{"formula": "BiVSe4", "sg": "P-6m2", "xc": "optB88-vdW", "electronic density of states near the Fermi level (within about 0.2 eV) [states/eV per atom]": 0.571, "electron spin polarization in an energy window around EF [%]": -15.42, "maximum site-projected spin moment [Bohr magnetons]": 1.002}
{"formula": "MgZn4S4Se", "sg": "R3m", "case": "under uniaxial strain of +0.75% in the [1-100] direction", "xc": "DFT (LDA)", "conduction-band effective mass [m0]": 0.16}
{"formula": "InTe", "sg": "P-6m2", "case": "+1.5% (0001) biaxial strain, out-of-plane dimension fixed", "xc": "PBE+D4", "remark": "without LO-TO splitting", "highest optical phonon frequency at Γ [1/cm]": 196}
{"formula": "Cs2TlInF6", "sg": "Fm-3m", "xc": "DFT (LDA)", "V/N [Å³/atom]": 20}
{"formula": "Cd2ZrSiO6", "sg": "Fm-3m", "xc": "DFT (LDA)", "remark": "doubtful: it includes the strain energy of another functional's geometry", "formation enthalpy [eV/atom]": -2.4}
{"formula": "Fe3Pt4Ni5", "sg": "Pmmm", "case": "-1.2% uniaxial strain along [001]", "xc": "DFT-PBEsol", "V/N [Å³/atom]": 12}
{"formula": "ZrMoCSi", "sg": "R3m", "xc": "PET-MAD-S 1.6 (machine-learned potential)", "formation enthalpy [eV/atom]": -0.5}
{"formula": "LiCuZrS3", "sg": "Cmcm", "case": "+2.25% biaxial strain in the (001) plane, other dimensions held", "xc": "PET-MAD-S 1.6+D3(BJ) (machine-learned potential)", "E_strain [meV atom⁻¹]": 7.736, "mean in-plane stress (negative in compression) [GPa]": 2.926}
{"formula": "Pb3SnSTe3", "sg": "P4/mmm", "case": "+1% biaxial strain in the (001) plane", "xc": "SevenNet-l3i5 (machine-learned potential)", "E_strain [meV atom⁻¹]": 2.057, "mean in-plane stress (negative in compression) [GPa]": 0.981}
{"formula": "AuCuSc2O4", "sg": "P-6m2", "case": "pressure: 9 GPa", "xc": "DFT (LDA)", "calculated Eg (direct) [eV]": 1.964}
{"formula": "MgIn3", "sg": "Pm-3m", "xc": "CHGNet 0.3.0 (machine-learned potential)", "polycrystalline shear modulus in the Voigt-Reuss-Hill approximation [GPa]": 0.84, "polycrystalline Young's modulus (Hill) [GPa]": 2.50, "elastic stiffness coefficient c11 [GPa]": 28.57, "elastic stiffness coefficient c12 [GPa]": 24.48, "elastic stiffness coefficient c44 [GPa]": 0.42, "Poisson's ratio νH in the Hill approximation": 0.484}
{"formula": "SnSrHf2O6", "sg": "P4/mmm", "xc": "MACE-MPA-0 (machine-learned potential)", "V/N [Å³/atom]": 14}
{"formula": "Pb2SnTiO6", "sg": "P4/mmm", "xc": "DFT-PBE", "remark": "doubtful", "hole effective mass (harmonic mean over directions) [m0]": 0.528}
{"formula": "Fe3CoNi2", "sg": "C2/m", "case": "+3% biaxial strain in the (001) plane", "xc": "DFT-PBE", "largest Ni–ligand distance in the first coordination shell [Å]": 2.596, "out-of-plane strain normal to (001) [%]": -3.670}
{"formula": "HgZnSSe", "sg": "R3m", "case": "(0001)-plane biaxial strain: +2%", "xc": "Stillinger-Weber (force field)", "V/N [Å³/atom]": 24}
{"formula": "WS2", "sg": "P63/mmc", "case": "+0.75% uniaxial strain along [1-100]", "xc": "PBE+D3(BJ)", "hole effective mass (harmonic mean over directions) [m0]": 0.622, "E_strain [meV atom⁻¹]": 0.704, "uniaxial stress (tension positive) [GPa]": 1.803, "measured": "WS2 (single layer, P63/mmc): hole mass = 0.39 m_e (monolayer, film, 300 K, parabolic fit of ARPES bands)"}
{"formula": "MgZnTe2", "sg": "P3m1", "case": "+2.4% (0001) biaxial strain, out-of-plane dimension fixed", "xc": "DFT (LDA)", "conduction-band effective mass [m0]": 0.11}
{"formula": "Al4PAs3", "sg": "Pmm2", "xc": "SevenNet-l3i5 (machine-learned potential)", "θD from elastic constants [K]": 371.0}
{"formula": "alpha-B6O", "case": "under uniaxial strain of +0.8% in the [1-100] direction", "xc": "r2SCAN+rVV10", "E_strain [meV atom⁻¹]": 0.780, "uniaxial stress (tension positive) [GPa]": 4.612}
{"formula": "anatase TiO2", "sg": "I41/amd", "xc": "DFT (LDA)", "V/N [Å³/atom]": 11, "measured": "volume = 11.17 Å³/atom (diffraction)"}
{"formula": "Zn2TeSe", "sg": "P-4m2", "case": "+1% biaxial strain in the (100) plane", "xc": "mBJ", "calculated Eg (direct) [eV]": 2.043, "measured": "unstrained ZnSe0.5Te0.5 (alloy, F-43m): band gap = 2.3 eV"}
{"formula": "Pb2ZrTiO6", "sg": "I4mm", "xc": "hybrid DFT (HSE06)", "calculated band gap Eg [eV]": 3.4}
{"formula": "cubic SrF2", "sg": "Fm-3m", "xc": "DFT-PBEsol", "remark": "without LO-TO splitting", "highest optical phonon frequency at Γ [1/cm]": 284, "measured": "highest zone-centre phonon = 383 cm⁻¹ (fluorite, 300 K)"}
{"formula": "WCrP2I2", "sg": "P-6m2", "xc": "rev-vdW-DF2", "electronic density of states near the Fermi level (within about 0.2 eV) [states/eV per atom]": 0.639}
{"formula": "Mo3Co2Ni", "sg": "Cmmm", "xc": "DFT-PBEsol", "formation enthalpy [eV/atom]": 0.0}
{"formula": "CuNiWO4", "sg": "Cmcm", "xc": "PBE+U", "V/N [Å³/atom]": 12}
{"formula": "WMoO6", "sg": "P4/mmm", "xc": "DFT-PBEsol", "formation enthalpy [eV/atom]": -2.1}
{"formula": "GeSiO4", "sg": "Ima2", "case": "at the lattice parameters of SnSiO4", "xc": "HSE06@PBE", "calculated band gap Eg [eV]": 4.7}
{"formula": "orthorhombic tridymite (SiO2)", "sg": "C2221", "case": "+2% biaxial strain in the (001) plane, other dimensions held", "xc": "DFT-PBEsol", "conduction-band effective mass [m0]": 0.55, "measured": "SiO2 (amorphous): electron mass = 0.5 m_e (film, tunnelling effective mass, thermally grown thin oxide, Fowler-Nordheim tunnelling)"}
{"formula": "Ga3AlAs4", "sg": "P3m1", "case": "under uniaxial strain of +1.2% in the [0001] direction", "xc": "GFN1-xTB (tight binding)", "minimum optical phonon frequency ω_min at the Γ point (imaginary modes negative) [1/cm]": 40.06}
{"formula": "TiHf2SiO8", "sg": "Pm", "xc": "PBE0", "calculated Eg (direct) [eV]": 4.342}
{"formula": "Sc5GaN6", "sg": "C2/m", "xc": "DFT-PBEsol", "V/N [Å³/atom]": 11}